DFT results

In the lab, GaAl2N3 (alloy, P63mc) shows a refractive index of 2.176 (film, in the basal plane, prism coupling at 632.8 nm). PBEsol gives GaAl2N3 [P3m1] (+3% uniaxial strain along [0001]) a lowest zone-center optical phonon frequency (negative if imaginary) of 143.9 cm⁻¹, a direction-averaged optical dielectric constant of 5.063, a long-wavelength refractive index n_∞ averaged over polarisation directions of 2.250 and a birefringence Δn (n_e − n_o) of 0.034.
PW91 predicts that Cu3Au-type ZrIr3 (+1% biaxial strain in the (001) plane, other dimensions held) has a DOS near E_F (about ±0.2 eV) of 0.733 states/eV per atom and a ⟨v_F⟩ of 4.889 10⁵ m/s.